Task: estimate the PBEsol result for Al₂PtNi (P4/mmm).
Answer: density of states within about 0.2 eV of the Fermi energy 0.415 states/eV per atom and mean magnitude of the group velocity on the Fermi surface 6.587 10⁵ m/s

Task: estimate the r²SCAN+SOC result for In₃VTi₄ (I4/mmm) (+3% uniaxial strain along [100], other dimensions held).
Answer: density of states within about 0.2 eV of the Fermi energy 0.593 states/eV per atom, strain-induced change in total energy 9.937 meV per atom and uniaxial normal stress (compression negative) 5.684 GPa

Q: What does LDA give for IrCo2Ni2 (C2/m)?
A: The density of states within about 0.2 eV of the Fermi energy is 1.456 states/eV per atom, the spin polarization ratio near the Fermi energy is -30.96 % and the largest on-site spin moment is 1.552 μ_B.

Task: estimate the BLYP result for MnZn2InN (P4/mmm) (on the lattice of MnCo2InN).
Answer: density of states within about 0.2 eV of the Fermi energy 0.478 states/eV per atom, spin polarization ratio near the Fermi energy -35.94 % and largest on-site spin moment 2.149 μ_B

Task: estimate the HSE06 result for TaPd3Si5 (Imm2).
Answer: density of states within about 0.2 eV of the Fermi energy 0.303 states/eV per atom

Q: What does WC give for double perovskite barium iron molybdate (Fm3̄m) (-2.4% biaxial strain in the (110) plane)?
A: The density of states within about 0.2 eV of the Fermi energy is 0.176 states/eV per atom, the spin polarization ratio near the Fermi energy is -99.99 % and the largest on-site spin moment is 3.668 μ_B.
When Ba2FeMoO6 (Fm-3m) is measured, the ordered moment is 4.1 μB (for Fe, give or take 0.1, at 10 K, by neutron diffraction, on a powder).

Task: estimate the PBEsol result for PuH₃ (plutonium trihydride) (P6₃/mmc).
Answer: density of states within about 0.2 eV of the Fermi energy 1.549 states/eV per atom and spin polarization ratio near the Fermi energy 97.30 %

Task: estimate the LDA result for NiCoW₂Nb₄ (R3̄m) (+1% biaxial strain in the (0001) plane).
Answer: density of states within about 0.2 eV of the Fermi energy 0.915 states/eV per atom, spin polarization ratio near the Fermi energy 13.58 %, largest on-site spin moment 0.695 μ_B, strain-induced change in total energy 3.379 meV per atom and direction-averaged in-plane stress σ_ip (positive for tension) 3.566 GPa

Task: estimate the TASK result for GaSnPd₅ (P4/mmm).
Answer: density of states within about 0.2 eV of the Fermi energy 0.263 states/eV per atom

Task: estimate the LDA result for CoAg4Cu3 (P3m1).
Answer: density of states within about 0.2 eV of the Fermi energy 0.554 states/eV per atom, spin polarization ratio near the Fermi energy -46.45 % and largest on-site spin moment 1.731 μ_B

Q: What does PBEsol give for CoMo₅Ti₂ (Pmmm) (+1% uniaxial strain along [100])?
A: The density of states within about 0.2 eV of the Fermi energy is 0.785 states/eV per atom, the spin polarization ratio near the Fermi energy is 10.13 %, the largest on-site spin moment is 0.861 μ_B, the strain-induced change in total energy is 1.287 meV per atom and the uniaxial normal stress (compression negative) is 2.718 GPa.

Q: What does r2SCAN give for InAs (indium arsenide) (Fm3̄m) (on the lattice of InSb)?
A: The density of states within about 0.2 eV of the Fermi energy is 0.731 states/eV per atom and the mean magnitude of the group velocity on the Fermi surface is 6.960 10⁵ m/s.

Task: estimate the rev-vdW-DF2 result for AgHfSi₂ (P4/nmm) (on the lattice of HfCuSi2).
Answer: density of states within about 0.2 eV of the Fermi energy 0.349 states/eV per atom

Q: What does r2SCAN give for In₃Ga₂NiLu₃ (P6̄2m) (on the lattice of Lu3NiGa2Al3)?
A: The density of states within about 0.2 eV of the Fermi energy is 0.215 states/eV per atom.

Q: What does r2SCAN give for CuPt₄CoRu₂ (P4/mmm)?
A: The density of states within about 0.2 eV of the Fermi energy is 0.898 states/eV per atom, the spin polarization ratio near the Fermi energy is -17.70 % and the largest on-site spin moment is 2.265 μ_B.

Q: What does rSCAN give for GaFeTi (I4mm) (remark: doubtful)?
A: The density of states within about 0.2 eV of the Fermi energy is 0.353 states/eV per atom, the mean magnitude of the group velocity on the Fermi surface is 3.003 10⁵ m/s, the spin polarization ratio near the Fermi energy is 10.81 % and the largest on-site spin moment is 2.063 μ_B.

Task: estimate the GFN1-xTB (tight binding) result for TiSe₂ (titanium diselenide) (R3m) (remark: doubtful: it relaxed to a cell whose proportions differ from the given one's by over 8%).
Answer: density of states within about 0.2 eV of the Fermi energy 1.728 states/eV per atom and mean magnitude of the group velocity on the Fermi surface 0.596 10⁵ m/s

Q: What does HSE06 give for CuMo₂Al₃ (P4/mmm) (-2% biaxial strain in the (001) plane)?
A: The density of states within about 0.2 eV of the Fermi energy is 0.367 states/eV per atom and the direction-averaged in-plane stress σ_ip (positive for tension) is -6.158 GPa.

Q: What does HSE06 give for Au₈Pt (I4/mmm)?
A: The density of states within about 0.2 eV of the Fermi energy is 0.236 states/eV per atom.

Task: estimate the AM05 result for CrB (chromium monoboride) (Cmcm) (+3% shear strain between [001] and [010]).
Answer: density of states within about 0.2 eV of the Fermi energy 0.669 states/eV per atom, mean magnitude of the group velocity on the Fermi surface 3.400 10⁵ m/s, strain-induced change in total energy 5.587 meV per atom and shearing stress 7.303 GPa

Task: estimate the HSE06 result for PtSi₂ (Pnnm).
Answer: density of states within about 0.2 eV of the Fermi energy 0.262 states/eV per atom, G_VRH 86.61 GPa, E_VRH 222.6 GPa, polycrystalline Poisson's ratio ν (Hill average) 0.285, longitudinal wave speed c_L in a polycrystal 5.710 km/s and v_t (polycrystal) 3.132 km/s

Task: estimate the PBEsol result for Cu₃Pt₃Hf₂ (Pmmm).
Answer: density of states within about 0.2 eV of the Fermi energy 0.710 states/eV per atom

Q: What does MS-PBEl give for BiCu₃ (Pmmn)?
A: The density of states within about 0.2 eV of the Fermi energy is 0.370 states/eV per atom.

Task: estimate the WC result for InBi (P4/nmm) (+3% biaxial strain in the (100) plane).
Answer: density of states within about 0.2 eV of the Fermi energy 0.281 states/eV per atom